{"formula": "Rb₃BrI₂", "sg": "P3̄m1", "xc": "DFT-PBE", "computed minimum vertical band gap [eV]": 3.732}
{"formula": "wurtzite BP", "xc": "HSE06@PBE", "computed minimum vertical band gap [eV]": 3.597, "experiment": "BP (F-43m): smallest direct gap 4.25 eV (film, photo- and electroreflectance)"}
{"formula": "AlB₃N₄", "sg": "Imm2", "xc": "HSE06@PBE", "computed minimum vertical band gap [eV]": 4.322}
{"formula": "ordered Mg₀.₅Zn₀.₅O", "sg": "P3m1", "xc": "revPBE", "computed minimum vertical band gap [eV]": 1.763, "experiment": "Mg0.5Zn0.5O (alloy, P63mc): band gap 4.5 eV (film)"}
{"formula": "ordered Hf₀.₇₅Zr₀.₂₅S₀.₇₅Se₁.₂₅", "sg": "P3m1", "xc": "vdW-DF-C09", "computed minimum vertical band gap [eV]": 1.120}
{"formula": "ordered Hf₀.₂₅Zr₀.₇₅O₂", "sg": "Amm2", "case": "biaxially strained by +3% in the (001) plane", "xc": "HSE06@PBE", "computed minimum vertical band gap [eV]": 5.635}
{"formula": "TiSi₄C₅", "sg": "R3m", "case": "external pressure of 6 GPa", "xc": "DFT (LDA)", "computed minimum vertical band gap [eV]": 1.526}
{"formula": "Hf₂SnSe₆ (hafnium tin selenide)", "sg": "P3̄m1", "xc": "GW (G0W0 from PBEsol)", "computed minimum vertical band gap [eV]": 1.475}
{"formula": "ordered ScIn₀.₅Ga₀.₅O₃", "sg": "R3", "xc": "HSEsol", "computed minimum vertical band gap [eV]": 5.461}
{"formula": "Cd5ZnS6", "sg": "P3m1", "case": "+0.5% biaxial strain in the (0001) plane", "xc": "DFT-PBE", "computed minimum vertical band gap [eV]": 1.073}
{"formula": "Pb₂ScAsO₆", "sg": "Fm3̄m", "xc": "DFT (LDA)", "computed minimum vertical band gap [eV]": 2.316}
{"formula": "GaB2N2P", "sg": "P3m1", "xc": "HSE06@PBE", "computed minimum vertical band gap [eV]": 2.263}